Computed values

According to HSE06@PBE, the (11-20) surface of PbSb2O6-type CaSb2O6 in P-31m (10.5 Å film) has a calculated smallest direct gap of 3.571 eV.

At the PBEsol+D3(BJ) level, cubic K3Sb in Fm-3m shows a calculated smallest direct gap of 1.119 eV. Experimentally, it has a band gap of 1.4 eV (cubic, p-type).

According to PBE, the (100) surface of rutile SnO2 in P42/mnm (12.1 Å film) has a calculated smallest direct gap of 1.297 eV. Measurements on SnO2 (P42/mnm) find a band gap of 3.5 eV (n-type electrode).

According to r2SCAN+D3(BJ), the CuLiS(11-20) surface in P63/mmc (9.7-Å-thick slab) has a calculated smallest direct gap of 2.786 eV.

According to LDA, the cubic AlN(110) surface in F-43m (9.2-Å-thick slab) has a calculated smallest direct gap of 2.993 eV. As measured, AlN (F-43m) has a smallest direct gap of 5.93 eV (film, spectroscopic ellipsometry).

According to HSE06@PBE, the ordered Ge0.8Si0.2(100) surface in C2/m (H-passivated thin film, t = 11.5 Å) has a calculated smallest direct gap of 1.768 eV. In experiments on Ge0.8Si0.2 (hexagonal (lonsdaleite, 2H) random alloy, P63/mmc), the band gap is 0.57 eV (nanostructure, 4 K, photoluminescence).

According to HSE06@PBE, the (11-20) surface of Cd2ZnS2Se in P3m1 (4.1 Å film) has a calculated smallest direct gap of 3.081 eV.

According to r2SCAN, the rock-salt MgTe(001) surface (11.9-Å-thick slab) has a calculated smallest direct gap of 1.634 eV. Measurements on bulk MgTe (F-43m) find a band gap of 3.5 eV (quoted in the Experimental column of Table 1).

At the PBE+SOC level, the rock-salt SrO(001) surface in Fm-3m (7.8-Å-thick slab) (remark: doubtful: the pseudopotential, basis or grid may have caused an error) shows a calculated smallest direct gap of 2.519 eV. When bulk SrO (NaCl type, Fm-3m) is measured, the smallest direct gap is 5.79 eV (single crystal, 2 K, direct gap at X point).

According to PBEsol, the (001) face of galena (PbS) (17.5-Å-thick slab) has a calculated smallest direct gap of 0.793 eV. In experiments on bulk PbS (rocksalt, Fm-3m), the smallest direct gap is 0.41 eV (300 K, direct).

At the LDA level, the α-Al2O3(0001) surface in R-3c (4.3-Å-thick slab) shows a calculated smallest direct gap of 3.527 eV. Experimentally, bulk Al2O3 (α, R-3c) has a band gap of 8.8 eV (300 K).

At the HSE06@PBE level, the ZnP2(001) surface in P41212 (18.4-Å-thick slab) shows a calculated smallest direct gap of 2.466 eV. In experiments on bulk ZnP2 (P43212), the smallest direct gap is 2.46 eV (at an unstated temperature).

At the HSE06@PBE level, ordered In0.5Ga0.5S in R3m shows a calculated smallest direct gap of 1.638 eV.

At the PBE0@PBE level, the cotunnite-type PbF2(010) surface (7.7-Å-thick slab) shows a calculated smallest direct gap of 6.475 eV. Experimentally, bulk PbF2 (cubic, Fm-3m) has a band gap of 5.0 eV.

At the r2SCAN+D3(BJ)-ATM level, ordered Ga0.75Al0.25As0.5P0.5 in Cm shows a calculated smallest direct gap of 1.729 eV.

According to HSE03, the (0001) surface of alpha-quartz SiO2 in P3121 (5.5 Å film) has a calculated smallest direct gap of 4.842 eV. In experiments on bulk SiO2 (P42/mnm), the optical gap is 8.75 eV (single crystal, 290 K, optical absorption threshold).

At the PBEsol level, the B4N3P(010) surface in Cm (6.8-Å-thick slab) shows a calculated smallest direct gap of 2.500 eV.

At the HSE06 level, a (110) film of InAs (about 13 Å thick) shows a calculated smallest direct gap of 1.213 eV.

At the HSE06@PBE level, the TlSe-type InTlS2(100) surface (3.9-Å-thick slab) shows a calculated smallest direct gap of 2.133 eV. In experiments on bulk InTlS2 (layered, C2/c), the smallest direct gap is 2.58 eV (10 K, absorption and reflection spectroscopy).

At the HSE06@PBE level, a sheet of InGa3Se4 in P21/m (3 layers) shows a calculated smallest direct gap of 1.832 eV.

According to r2SCAN, the ordered In0.6Ga0.2Al0.2Sb(11-20) surface in R3m (6.8-Å-thick slab) has a calculated smallest direct gap of 0.696 eV.

At the HSE06@PBE level, a sheet of AsSbSeTe2 in R3m (2 layers) shows a calculated smallest direct gap of 0.841 eV.

At the HSE06@PBE level, a sheet of gamma-GaSe in R3m (3 layers) shows a calculated smallest direct gap of 1.979 eV. When GaSe (R3m) is measured, the band gap is 2.3 eV (film, doped, 3 layers, 77 K, Scanning tunnelling spectroscopy).

According to PBE, BeZn4Se5 in I-4m2 has a calculated smallest direct gap of 1.511 eV.

At the HSE06@PBE level, an isolated sheet of Sb2Se3 in Pnma (1 ML) shows a calculated smallest direct gap of 1.380 eV. As measured, bulk Sb2Se3 (orthorhombic, Pnma) has a smallest direct gap of 1.17 eV (298 K).

According to PBE0@PBE, the zinc-blende BAs(110) surface (16.9-Å-thick slab) has a calculated smallest direct gap of 2.936 eV. When bulk BAs (F-43m) is measured, the smallest direct gap is 4.12 eV (298 K, ellipsometry).

According to PBE, ordered Ga0.6Al0.4As in R3m has a calculated smallest direct gap of 0.606 eV. In the lab, Ga0.6Al0.4As (alloy, F-43m) shows a band gap of 1.92 eV (film, 296 K, band-edge photoluminescence peak energy, composition by AES).

At the PBEsol level, the ordered Hf0.5Zr0.5O2(001) surface in P21/m (21.4-Å-thick slab) (remark: doubtful: the cells may differ in a second way, such as a distortion that only some of them made, so their differences needn't come from the stated change) shows a calculated smallest direct gap of 3.679 eV.

At the LAK level, an isolated sheet of ordered W0.5Mo0.5S1.5Se0.5 in Pm (thickness of 2 layers) shows a calculated smallest direct gap of 1.432 eV.

At the PBE level, the NbYO4(100) surface in P21 (10.4-Å-thick slab) shows a calculated smallest direct gap of 2.985 eV. As measured, bulk NbYO4 (C2/c) has an optical gap of 4.4 eV (luminescence excitation spectrum).

At the HSE06 level, an isolated sheet of SnZrS4 in P2/m (thickness of 2 layers) shows a calculated smallest direct gap of 1.788 eV.

According to LDA, the ordered In0.75Ga0.25Te(100) surface in I-42m (4.1-Å-thick slab) has a calculated smallest direct gap of 0.512 eV.